DFT results

crystal & space group & case & method & remark & volume [Å³ per atom] & lab value \\
\hline
MgZn₃Bi₂S & P4/mmm & - & LDA & - & 24.8 & - \\
BaCrSb₂ & I4/mmm & - & CHGNet 0.3.0 (machine-learned potential) & doubtful: it relaxed to a cell whose proportions differ from the given one's by over 8% & 30.4 & - \\
Li₂TaNbO₆ & R3 & - & PET-OMat-S (machine-learned potential) & - & 10.9 & - \\
TaNbN2 & P-6m2 & - & PET-MAD-S 1.6 (machine-learned potential) & - & 10.6 & - \\
FeCo & R-3m & - & MACE-MPA-0 (machine-learned potential) & - & 11.6 & FeCo (Pm-3m): volume = 11.66 Å³/atom (diffraction) \\
ZrCo₆Ge₆ & P6/mmm & (0001) in-plane biaxial strain of +1.5% & GGA-PBE & - & 13.6 & unstrained ZrCo6Ge6 (P6/mmm): volume = 13.32 Å³/atom (diffraction) \\
Ge₇Si & P3m1 & - & GFN1-xTB (tight binding) & - & 24.0 & - \\
γ′-WCo₃ & - & - & EAM (force field) & - & 12.3 & WCo3 (P63/mmc): volume = 11.69 Å³/atom (diffraction) \\